DFT results

With TASK, we obtain for an isolated sheet of AgSCO₃F₃ (space group No. 148) (1 layer) a CBM depth below vacuum of 2.70 eV.
With DFT-r2SCAN, we obtain for Ge substituting for Al in LiAlSe2 (space group I-42d) (25% Ge) a calculated largest Eg near the Fermi energy of 1.507 eV and a calculated electronic gap between occupied and empty levels of 0.000 eV. When undoped LiAlSe2 (Pna21) is measured, the band gap is 3.6 eV (powder, optical band gap).
With DFT-PBEsol, we obtain for LaBiO₄ (space group No. 15) a median of the energy distribution of optical transitions of 6.169 eV.
Calculations on a neutral native phosphorus interstitial (Pᵢ) in Ga₈P₅Sb₃ (space group No. 146) (32-atom cell) with DFT-r2SCAN yield a greatest distance moved by any host atom of 1.194 Å.
With DFT-PBEsol, we obtain for Nb substituting for V in MgCu2V2O8 (space group C2/m) (1 in 4) (remark: not the ground state) an energy of substitution of -0.84 eV.
With DFT-PBEsol, we obtain for Pb₈Te(001) (space group No. 139) (10.0 Å film) an E_surf of 0.37 J m⁻².
Calculations on Mg₂In₅Bi (space group No. 55) with PET-MAD-S 1.6 (machine-learned potential) yield an E_f of -0.04 eV atom⁻¹.
Calculations on Si2GeSn (space group R3m) with DFT-HSE06 yield a calculated largest Eg near the Fermi energy of 0.557 eV and a calculated electronic gap between occupied and empty levels of 0.557 eV.